Simulation summary

Within vdW-DF-cx, A15-type V3Ge is found to have an incompressibility of 200 GPa. In the lab, it shows a bulk modulus of 168 GPa. Within optB88-vdW, rock-salt InTe (remark: without LO-TO splitting) is found to have a top zone-centre optical mode of 80 cm-1. Within PBE0, rock-salt TmAs in Fm-3m is found to have a mean atomic volume of 23.4 Å3/atom. In experiments on it, the volume is 23.28 Å³/atom (diffraction). La10 O1 Se14 in I4_1/acd was studied in r²SCAN+D3, where its lattice parameter a equals 15.911 angstrom and its lattice parameter c equals 21.042 angstrom. As measured, it has a = 15.888, c = 21.014 Å (153 K, diffraction). Within PBEsol, the gadolinium copper oxide Gd2CuO4 in I4/mmm is found to have a mean atomic volume of 12.5 Å3/atom. As measured, it has a volume of 12.75 Å³/atom (diffraction). Within HSE06+D3, Ba1 N6 in P2_1/m (remark: of the electrons alone, at long wavelengths) is found to have a RI of 1.70 and a refractive index anisotropy (Δn) of 0.314. Within HSE06, Li2WO4 in R-3 is found to have an E_form of -2.29 eV/atom. Measurements on it find a formation enthalpy of -1603 kJ/mol. green phase BaHo2CuO5 was studied in revPBE+D3 (remark: in its own antiferromagnetic order; 4f moments left out), where its total magnetic moment per atom equals 0.00 μB per atom. Within PBE, full-Heusler Ni2HfSn in Fm-3m is found to have a longitudinal acoustic velocity (vL) of 4.43 km/s, a transverse sound velocity of 2.07 km/s and a ΘD of 274 K. When it is measured, the Debye temperature is 280 K (Heusler). dhcp La in P63/mmc was studied in revPBE+D3, where its elastic stiffness c33 equals 61.7 GPa, its elastic stiffness c44 equals 16.6 GPa and its elastic stiffness c66 equals 18.4 GPa. hexagonal Mn5Si3 in P6_3/mcm was studied in r²SCAN0, where its E_form equals -0.05 eV/atom. In experiments on it, the formation enthalpy is -200.9 kJ/mol (298 K). Within PBE0, CsCl-type TlBr in Pm-3m (remark: without LO-TO splitting) is found to have a top zone-centre optical mode of 23 cm-1. As measured, TlBr (Pm-3m) has a zone-centre TO phonon of 43 cm⁻¹ (table mostly at 300 K). the nickel silicide Ni31Si12 in P321 was studied in revPBE+D3, where its mean atomic volume equals 10.4 Å3/atom. Measurements on it find a volume of 11.01 Å³/atom (diffraction). Within vdW-DF3-opt2, orthorhombic Co2Si is found to have a lattice parameter a of 4.851 angstrom, a b of 3.690 angstrom and a lattice parameter c of 7.009 angstrom. Measurements on it find a = 4.918, b = 3.738, c = 7.109 Å (diffraction, on the paper's own axes). Within PBE, danburite (CaSi2B2O8) is found to have a lattice parameter a of 8.149 angstrom, a b of 7.802 angstrom and a lattice parameter c of 8.857 angstrom. When CaSi2B2O8 (Pnma) is measured, a = 8.037, b = 7.722, c = 8.757 Å (298 K, diffraction, on the paper's own axes). the barium zirconium sulfide Ba3Zr2S7 in P4_2/mnm (geometry optimized at the r²SCAN+rVV10 level) was studied in an optimally tuned hybrid with spin-orbit coupling, where its computed smallest direct gap equals 1.98 eV. As measured, it has a band gap of 1.28 eV (single crystal, 295 K, photoluminescence peak).